Calculated properties

Task: estimate the PBE0 result for orthorhombic ScGaAl2N4 [#65] (uniaxial strain ∥ [100]: -1.2%).
Answer: theoretical min. direct gap 4.336 eV

Task: estimate the PBEsol result for rhombohedral MgZn4S3Se2 [#160].
Answer: static relative permittivity 9.1

Task: estimate the r2SCAN result for rhombohedral Mg2Pb2S3Se [#160].
Answer: theoretical band-gap energy 1.47 eV

Q: What does r²SCAN+D4 give for Al5P2AsSb2 [R3m] (remark: doubtful: it includes the strain energy of another functional's geometry)?
A: The ΔEf is -0.43 eV/atom.

Q: What does PBEsol give for trigonal CaIn2Si2 [#164]?
A: The ρλ figure of merit for basal-plane transport is 39.13 10⁻¹⁶ Ω m², the (ρλ)_c is 76.67 10⁻¹⁶ Ω m², the Poisson's ratio (Voigt–Reuss–Hill average) is 0.261, the polycrystalline P-wave velocity is 4.515 km s⁻¹, the S-wave velocity of the polycrystalline material is 2.567 km s⁻¹ and the Debye temperature ΘD from the average sound velocity is 295.8 K.

Q: What does PBEsol give for orthorhombic LiGaSTe [#24]?
A: The ΔEf is -0.79 eV/atom.

Q: What does LDA+U give for tetragonal CuAlBr4 [#82]?
A: The softest optical mode frequency at q = 0 (negative if unstable) is 51.31 cm^-1.

Q: What does PBEsol give for trigonal Ba3As2 [#164] (remark: without LO-TO splitting)?
A: The highest phonon wavenumber at q = 0 (without LO–TO splitting) is 134 cm^-1.

Task: estimate the r2SCAN result for La3Au3SbP2H3 [R3] (on the lattice of La3Au3SbAs2H3).
Answer: theoretical band-gap energy 0.65 eV

Task: estimate the PET-OMat-S (machine-learned potential) result for cubic CaLaAgGa [#216] (using the CaLaCuGa cell parameters).
Answer: softest optical mode frequency at q = 0 (negative if unstable) 84.87 cm^-1

Task: estimate the r2SCAN result for WIr3 [Pm-3m].
Answer: density 21.79 g/cm3, average nearest-neighbor distance 2.736 Å, a-axis lattice constant 3.870 Å and mean bond length between the Ir site and its 12 nearest neighbours 2.736 Å

Task: estimate the r2SCAN result for tetragonal CdIn2S4 [#87].
Answer: softest optical mode frequency at q = 0 (negative if unstable) 67.31 cm^-1

Q: What does r2SCAN give for rhombohedral AlB4N5 [#160] (at 5 gigapascals)?
A: The (V − V0)/V0 is -1.469 %.

Q: What does r2SCAN give for B1 NaBr?
A: The a-axis lattice constant is 5.932 Å, the density is 3.274 g/cm3, the average nearest-neighbor distance is 2.966 Å and the mean Br–neighbor distance (6 nearest neighbors) is 2.966 Å.
In the lab, NaBr (Fm-3m) shows a = 5.973 Å (299 K, X-ray diffraction) and a density of 3.2 g/cm³ (NaCl structure).

Task: estimate the r2SCAN result for trigonal Sc3YAl2N6 [#164] (remark: without LO-TO splitting).
Answer: highest phonon wavenumber at q = 0 (without LO–TO splitting) 722 cm^-1

Q: What does r2SCAN give for tetragonal TaMoW3 [#107] (remark: doubtful)?
A: The Drude plasma energy ħω_p along the c axis is 5.751 eV.

Task: estimate the MGGAC result for InAl2PAs2 [I-4m2] (at 3 GPa).
Answer: theoretical band-gap energy 2.06 eV

Task: estimate the r²SCAN+rVV10 result for monoclinic Cu3AlGa2S6 [#12] (remark: doubtful: it includes the strain energy of another functional's geometry).
Answer: mixing energy relative to CuGaS2 and CuAlS2 in the R-3m structure 1.359 meV/atom

Q: What does AM05 give for trigonal VSiGe [#153]?
A: The average volume per atom is 13.3 Å³/atom.

Task: estimate the optB88-vdW result for HfTiSi2 [Amm2].
Answer: near-Fermi-level density of states (DOS, window half-width ≈ 0.2 eV) 0.315 states/eV per atom and mean Fermi velocity ⟨vF⟩ 3.602 10⁵ m/s

Q: What does HSE06 give for rhombohedral La2SnSe [#166]?
A: The theoretical band-gap energy is 0.00 eV.

Task: estimate the r2SCAN result for rhombohedral Ti2W3 [#166] (biaxially strained by +3% in the (0001) plane).
Answer: near-Fermi-level density of states (DOS, window half-width ≈ 0.2 eV) 1.098 states/eV per atom, elastic strain energy 25.71 meV/atom and half-trace of the in-plane stress tensor (compression negative) 8.253 GPa

Task: estimate the HSE06 result for tetragonal K2HgSnSe4 [#121] (under biaxial strain of +3% in the (001) plane, other dimensions fixed).
Answer: theoretical min. direct gap 2.440 eV, elastic strain energy 6.834 meV/atom and half-trace of the in-plane stress tensor (compression negative) 1.140 GPa

Task: estimate the vdW-DF-cx result for monoclinic H2AlCoO4 [#8].
Answer: theoretical band-gap energy 0.47 eV

Task: estimate the rVV10 result for CdI2-type SnSe2.
Answer: a-axis lattice constant 3.935 Å, cell parameter along the c axis 6.039 Å, density 5.673 g/cm3, average nearest-neighbor distance 2.785 Å and mean Se–neighbor distance (3 nearest neighbors) 2.785 Å
In the lab, it shows a = 3.811, c = 6.137 Å (powder X-ray diffraction) and a density of 6.01 g/cm³ (trigonal).

Q: What does PBE0 give for rhombohedral TlMgZnBO3Br2 [#146]?
A: The softest optical mode frequency at q = 0 (negative if unstable) is 27.66 cm^-1.

Task: estimate the HSE06 result for orthorhombic NbPt2 [#71] (remark: without LO-TO splitting).
Answer: highest phonon wavenumber at q = 0 (without LO–TO splitting) 200 cm^-1

Q: What does HSE06 give for trigonal TaCrC [#156]?
A: The Debye temperature ΘD from the average sound velocity is 528.8 K.

Q: What does LDA give for CsRbCa2P2 [P4mm]?
A: The ΔEf is -0.88 eV/atom.

Q: What does HSE06 give for cubic VMnAl2 [#216]?
A: The theoretical band-gap energy is 0.49 eV.

Task: estimate the HSE06 result for galena (PbS) [Fm-3m] (+0.5% uniaxial strain along [110]) (remark: without LO-TO splitting).
Answer: highest phonon wavenumber at q = 0 (without LO–TO splitting) 38 cm^-1
Measurements on unstrained PbS (Fm-3m) find a highest zone-centre phonon of 65 cm⁻¹ (at 300 K).

Q: What does LDA give for monoclinic Al2BiSbTe4 [#10] (remark: without LO-TO splitting)?
A: The highest phonon wavenumber at q = 0 (without LO–TO splitting) is 242 cm^-1.